## Si3BN5 (C2/m)
r2SCAN results
crystal density: 2.92 g/cm^3
energy above the lowest-energy combination of other phases: 101 meV atom⁻¹
cohesive energy E_c: 6.11 eV atom⁻¹

## lead selenide (P4/nmm, tetragonal)
HSE06 results
theoretical bandgap: 0.6 eV
experimental value: PbSe (cubic, Fm-3m): band gap = 0.28 eV

## lutetium(III) telluride (R-3m, rhombohedral)
r2SCAN+rVV10 results
crystal density: 7.43 g/cm^3
energy above the lowest-energy combination of other phases: 72 meV atom⁻¹
cohesive energy E_c: 4.82 eV atom⁻¹
experimental value: Lu2Te3 (Fddd): density = 7.8 g/cm³

## AlKMgO6W (P312, trigonal)
r2SCAN+rVV10 results
mean atomic volume: 14 Å3/atom

## Co5Li3O8 (C2/m, monoclinic)
r2SCAN+U results
crystal density: 5.51 g/cm^3
energy above the lowest-energy combination of other phases: 96 meV atom⁻¹

## Y3MnAu5 (R-3)
r2SCAN results
mean atomic volume: 21 Å3/atom
experimental value: volume = 20.97 Å³/atom (293 K, diffraction)

## Ni2PdO6 (P-31m)
HSE06 results
theoretical bandgap: 2.4 eV

## Co3FeO4 (I222), element: Fe
r2SCAN, contact part results
Fermi contact hyperfine field at Fe: 20.4 T

## Ca2O6ReTc (P2_1, monoclinic)
r2SCAN results
highest magnetic moment on any atom: 1.19 μB
μ_0M: 0.00 T

## MnNa2P (Cmcm, orthorhombic)
r2SCAN results
E_form: -0.5 eV atom⁻¹

## LaIrH6 (R-3m)
r2SCAN results
mean atomic volume: 9 Å3/atom

## Be3Cu2Te4 (P-43m, cubic)
r2SCAN results
magnetic moment per atom: 0.0 μ_B/atom

## Co4In2NbTa (R-3m, rhombohedral)
r2SCAN results
magnetic moment per atom: 0.5 μ_B/atom

## CdCu2O2 (C2/c, monoclinic)
r2SCAN results
mean atomic volume: 13 Å3/atom

## BC4N (P3m1, trigonal)
HSE06 results
E_form: -0.3 eV atom⁻¹

## LuAuSi (F-43m)
r2SCAN results
mean atomic volume: 21 Å3/atom
experimental value: LuAuSi (P-6m2): volume = 18.79 Å³/atom (diffraction)